{"compound": "Cs2PbSnBr6", "space_group": "Fm-3m, no. 225", "system": "+1.6% strain applied along the [001] axis", "method": "MACE-MPA-0+D3(BJ) (machine-learned potential)", "E(ε) − E(0) [meV per atom]": 1.391, "longitudinal stress in uniaxial tension (+) or compression (−) [GPa]": 0.672}
{"compound": "ZrPt2NiSi4", "space_group": "Pm, no. 6", "system": "-1.2% strain applied along the [001] axis", "method": "PET-OMat-S (machine-learned potential)", "E(ε) − E(0) [meV per atom]": 0.446, "longitudinal stress in uniaxial tension (+) or compression (−) [GPa]": -0.778}
{"compound": "zinc-blende AlP", "space_group": "F-43m", "system": "+1.12% shear strain between [110] and [001]", "method": "PET-OMAD-S (machine-learned potential)", "E(ε) − E(0) [meV per atom]": 0.478, "shear stress component [GPa]": 0.646}
{"compound": "vacancy-ordered double perovskite Cs2TeCl6", "space_group": "Fm-3m", "system": "-1% biaxial strain in the (001) plane", "method": "r²SCAN", "average electron effective mass [m_e]": 0.66}
{"compound": "Co2SnWO7", "space_group": "Cm, no. 8", "method": "GGA-PBEsol", "E_f [eV atom⁻¹]": -1.35}
{"compound": "LuBi2O4Cl", "space_group": "P4/mmm, no. 123", "method": "HSE06@PBE", "computed band gap [eV]": 2.50}
{"compound": "BaTiO3", "space_group": "Amm2, no. 38", "method": "GW (G0W0 from LDA)", "computed band gap [eV]": 3.76, "measured": "BaTiO3 (P4mm): band gap 3.3 eV (n-type)"}
{"compound": "CdI2", "system": "atomically thin sheet", "method": "GGA-PBEsol", "CBM depth below vacuum [eV]": 3.85}
{"compound": "α-Ca2SiO4", "space_group": "P-3m1, no. 164", "method": "GGA-PBEsol", "calculated density [g cm⁻³]": 3.169, "mean nearest-neighbour distance [Å]": 1.801, "unit cell dimension a [Å]": 5.557, "c [Å]": 6.749, "smallest separation between any calcium atom and another atom [Å]": 2.074, "measured": "density 2.96 g/cm³ (α, 1773 K, X-ray powder diffraction), a = 5.527 Å (α, 1773 K, X-ray powder diffraction)"}
{"compound": "ZrMo2O8", "space_group": "P-3m1, no. 164", "method": "PET-OMat-S+D3(BJ) (machine-learned potential)", "volume [Å³/atom]": 16.6, "measured": "ZrMo2O8 (C2/c): volume 13.00 Å³/atom (diffraction)"}
{"compound": "cubic PbTiO3", "system": "optimization started from an orthorhombic Pmmm cell", "method": "MACE-MPA-0+D3(BJ) (machine-learned potential)", "E_f [eV atom⁻¹]": -2.50, "measured": "PbTiO3 (P4mm): formation enthalpy -1191 kJ/mol (single crystal, 298 K, Knudsen effusion mass spectrometry with DSC heat capacities)"}
{"compound": "HfFeGe", "space_group": "P-62m, no. 189", "system": "-1% equibiaxial strain in (10-10)", "method": "PET-MAD-S 1.6 (machine-learned potential)", "E(ε) − E(0) [meV per atom]": 2.825, "mean in-plane stress σ_∥ (positive = tensile) [GPa]": -3.095}
{"compound": "Mn2Fe2PbO8", "space_group": "P21/c, no. 14", "method": "PBE+U", "E_f [eV atom⁻¹]": -1.62}
{"compound": "MgCdZn2O4", "space_group": "Pm, no. 6", "system": "+2% strain applied along the [001] axis", "method": "GGA-PBEsol", "computed lowest direct bandgap [eV]": 0.661}
{"compound": "β-SiC", "system": "-1% equibiaxial strain in (001)", "method": "GGA-PBE", "calculated density [g cm⁻³]": 3.214, "mean nearest-neighbour distance [Å]": 1.888, "minimum first-shell coordination distance d_min of C [Å]": 1.888, "d_max from C to its first coordination shell [Å]": 1.888, "lattice strain Δd/d_0 of the (001) planes [%]": 0.654, "measured": "unstrained SiC (β, F-43m): density 3.16 g/cm³"}
{"compound": "Pd3Ni3GeSi2", "space_group": "P-6, no. 174", "method": "PET-OMat-S (machine-learned potential)", "compression modulus [GPa]": 173}
{"compound": "WVS2Se2", "space_group": "P3m1", "system": "-1% biaxial strain in the (0001) plane", "method": "SCAN", "DOS within ~0.2 eV of E_F [states/eV per atom]": 0.107, "spin polarization around the Fermi energy [%]": -55.88, "largest on-site spin moment [μB]": 0.985}
{"compound": "AgTlSe", "space_group": "Pnma, no. 62", "method": "PET-OMat-S (machine-learned potential)", "E_f [eV atom⁻¹]": -0.25, "measured": "formation enthalpy -74.3 kJ/mol (298 K, EMF)"}
{"compound": "CuIn", "space_group": "Pm-3m, no. 221", "method": "PBE+D3", "DOS within ~0.2 eV of E_F [states/eV per atom]": 0.402}
{"compound": "HfZrS4", "system": "atomically thin sheet, +6% in-plane biaxial strain", "method": "r²SCAN", "average electron effective mass [m_e]": 0.57}
{"compound": "CoFe2", "space_group": "Fmmm, no. 69", "system": "-2% equibiaxial strain in (001)", "method": "MACE-MPA-0 (machine-learned potential)", "volume [Å³/atom]": 11.4}
{"compound": "Ni2TeCS2", "space_group": "P21, no. 4", "system": "-1% equibiaxial strain in (001)", "method": "GGA-PBE", "computed band gap [eV]": 0.00}
{"compound": "Ti2TaMoSi4", "space_group": "Pmm2, no. 25", "method": "WC", "DOS within ~0.2 eV of E_F [states/eV per atom]": 0.460}
{"compound": "MgTiO3", "space_group": "R3m", "method": "r²SCAN+rVV10", "volume [Å³/atom]": 11.6, "measured": "MgTiO3 (R-3): volume 10.25 Å³/atom (diffraction)"}